First-principles data

- LuNi2Ga2C [I4/mmm]: DFT (PBE) ρλ product along [001] 11.62 10⁻¹⁶ Ω m²
- SnGe3O8 [P2], -1% uniaxial strain along [001]: DFT (PBEsol) strain energy 1.022 meV/atom, uniaxial stress (+ tensile, − compressive) -3.048 GPa
- rhombohedral GaSbP6 [R3m], +2% equibiaxial strain in (0001): DFT (PBEsol) strain perpendicular to the (0001) plane -2.267 %
- hexagonal zirconium chromium nitride ZrCrN2 [P-6m2]: DFT (PBE) E_f -0.74 eV atom⁻¹
- rhombohedral Bi [R-3m]: RPBE mean atomic volume 39.0 Å3/atom [experiment: volume 35.38 Å³/atom (diffraction)]
- ordered W0.5Mo0.5Se2, atomically thin sheet: DFT (PBEsol) a-axis lattice constant 3.271 Å, length of lattice vector b 5.667 Å, mean NN distance 2.520 Å, separation of the outermost nuclei along the surface normal 3.339 Å, minimum distance from W to its nearest neighbors 2.519 Å, distance from W to its farthest first-shell neighbor 2.524 Å
- MoReTe4 [P-6m2], at 2 GPa: r2SCAN+rVV10 DOS near EF (about ±0.2 eV) 0.319 states/eV per atom, spin polarization near EF 79.32 %
- NbRe3S6Se2 [P3m1]: DFT (LDA) DOS near EF (about ±0.4 eV) 0.724 states/eV per atom
- rhombohedral yttrium oxide Y2O3 [R-3c], -0.8% equibiaxial strain in (11-20): DFT (PBE) (remark: doubtful) hole effective mass (harmonic mean over directions) 1.911 m_0
- Rb4SrNi3F12 [R-3m]: PBE+U a-axis lattice constant 6.172 Å, length of lattice vector c 31.28 Å
- monoclinic ordered Ge0.75Si0.25O2 [P2], -0.75% equibiaxial strain in (100): PET-OMAD-S (machine-learned potential) strain energy 1.574 meV/atom, mean in-plane stress σ∥ (positive = tensile) -3.768 GPa
- tetragonal cesium indium zirconium oxide CsInZr2O6 [P4/mmm]: DFT (PBE) density ρ 5.969 g/cm^3, mean NN distance 2.229 Å, a-axis lattice constant 4.215 Å, length of lattice vector c 8.238 Å, average nearest-neighbor distance at the 6-coordinate Zr site 2.106 Å
- LiMnSeTe [Cm], -3% uniaxial strain along [100]: PET-OMat-S (machine-learned potential) (remark: doubtful: it relaxed to a cell whose proportions differ from the given one's by over 8%) strain energy 2.074 meV/atom, uniaxial stress (+ tensile, − compressive) -0.576 GPa
- Al2TaNbN4O2 [P1], +2% biaxial strain in the (001) plane, other dimensions held: HSE06@PBE computed VBM–CBM gap 4.16 eV
- hexagonal CdTe, +1% biaxial (0001) strain at constant perpendicular cell length: DFT (PBEsol) lowest zone-center optical phonon frequency (negative if imaginary) 25.89 cm^-1
- rhombohedral SnSi6C7 [R3m], -1.5% [1-100] uniaxial strain: GFN1-xTB (tight binding) computed minimum direct energy gap 2.469 eV